Calculated properties

- Ge3Si (space group R3m): optB86b-vdW (remark: doubtful: it includes the strain energy of another functional's geometry) enthalpy of formation 0.02 eV/atom
- InLuO₃ (space group Imma): HSE06+BSE refractive index at 589 nm including excitonic effects 2.092
- W2RhCu (space group I4/mmm): DFT (r2SCAN) electronic DOS in a window of about ±0.2 eV centered on the Fermi energy 1.003 states/eV per atom, mean Fermi speed 3.538 10⁵ m/s, Drude ħω_p (rms average over x, y and z) 5.588 eV, Drude plasma frequency for light polarized in the basal plane 6.233 eV, Drude plasma energy ħω_p along the c axis 3.996 eV, ρ0λ averaged over transport directions 7.384 10⁻¹⁶ Ω m²
- BaN₂S₂Sr₄ (space group C2/m): DFT-PBEsol enthalpy of formation -1.24 eV/atom
- Al₂Ni₅ (space group R3̄m): EAM (force field) mean atomic volume 12.4 Å^3/atom
- ordered Mg₀.₅Hg₀.₅S (space group Pmc2₁): DFT (r2SCAN) mean atomic volume 24.3 Å^3/atom
- ordered Cs₀.₅Rb₀.₅PbBr₃ (space group Pmn2₁): DFT-PBEsol bulk modulus 16 GPa
- ordered Ba₂Si₀.₅Ge₀.₅Te₂Se₂ (space group Pm): DFT (r2SCAN) (remark: doubtful) mh* (harmonic average over directions) 0.435 m0
- LiTaF₆ (lithium hexafluorotantalate) (space group Fm3̄m): DFT (LDA) calculated lowest direct bandgap 6.269 eV
- ordered In₀.₈Ga₀.₂As₀.₈Sb₀.₂ (space group R3m): DFT (r2SCAN) enthalpy of formation -0.33 eV/atom
- AlLa₂Y (space group P4mm): DFT-PBEsol ρ0λ averaged over transport directions 15.83 10⁻¹⁶ Ω m², resistivity–mean free path product in the basal plane 13.13 10⁻¹⁶ Ω m², ρλ product along [001] 26.88 10⁻¹⁶ Ω m², isotropic Poisson ratio (VRH) 0.250, polycrystalline P-wave velocity 3.415 km/s, transverse elastic wave velocity in the polycrystal 1.972 km/s
- Ag₂LiS₄Sb (space group I4̄): PBEsol+D3(BJ) mh* (harmonic average over directions) 0.590 m0
- ordered In₀.₅Al₀.₅As₀.₅Sb₀.₅ (space group Pmm2), +2.4% axial strain along [010] at fixed cross-section: PBEsol+D3 calculated band-gap energy 0.00 eV
- Al₄Co (space group I4/mmm): DFT-PBEsol electronic DOS in a window of about ±0.2 eV centered on the Fermi energy 0.434 states/eV per atom, Voigt–Reuss–Hill shear modulus 52.14 GPa, E_Hill 134.7 GPa, elastic modulus C11 200.0 GPa, elastic modulus C12 73.78 GPa, elastic modulus C13 70.20 GPa
- Rh₉Ta₂Ti (space group P3̄m1): optB88-vdW (remark: doubtful: it includes the strain energy of another functional's geometry) enthalpy of formation -0.62 eV/atom
- B₂Ir₂Y (space group Fddd): r2SCAN+SOC mean atomic volume 14.5 Å^3/atom [measured: volume 14.40 Å³/atom (diffraction)]